{"compound": "Zn6Hg2S6TeSe", "space_group": "Imm2, no. 44", "system": "biaxially strained by -0.8% in the (001) plane", "method": "PBEsol", "volume [Å³ per atom]": 22.0}
{"compound": "CO", "space_group": "Pnma", "system": "at 0.5 GPa", "method": "SevenNet-0+D3(BJ) (machine-learned potential)", "volume [Å³ per atom]": 21.9}
{"compound": "BaPdCl6", "space_group": "R-3m, no. 166", "method": "PET-OMat-S+D3(BJ) (machine-learned potential)", "volume [Å³ per atom]": 25.2}
{"compound": "Fe13Ge3", "space_group": "Pm-3m, no. 221", "system": "ε_[110] = +1.5%, uniaxial", "method": "r2SCAN", "volume [Å³ per atom]": 12.0}
{"compound": "Re6CoNi", "space_group": "P-6m2, no. 187", "method": "r2SCAN", "volume [Å³ per atom]": 13.7}
{"compound": "H3GaNF3", "space_group": "Aem2", "method": "PBEsol", "volume [Å³ per atom]": 9.0, "experiment": "volume 9.14 Å³/atom (diffraction)"}
{"compound": "CrB-type VB", "system": "ε_[010] = -3%, uniaxial", "method": "mBEEF", "volume [Å³ per atom]": 8.7, "experiment": "unstrained VB (Cmcm): volume 9.16 Å³/atom (295 K, diffraction)"}
{"compound": "TaMnCu6", "space_group": "P4/mmm, no. 123", "method": "r2SCAN", "volume [Å³ per atom]": 12.9}